Simulation summary

V$_{5}$Ge$_{3}$ (I4/mcm, tetragonal) by PET-OMAD-S (machine-learned potential) => volume 13.4 A^3/atom [experiment: V5Ge3 (P63/mcm): volume = 14.23 Å³/atom (diffraction)]
Mn$_{3}$Ni$_{2}$AgP$_{3}$ (Amm2, orthorhombic) by MACE-MPA-0 (machine-learned potential) => bulk modulus 90 GPa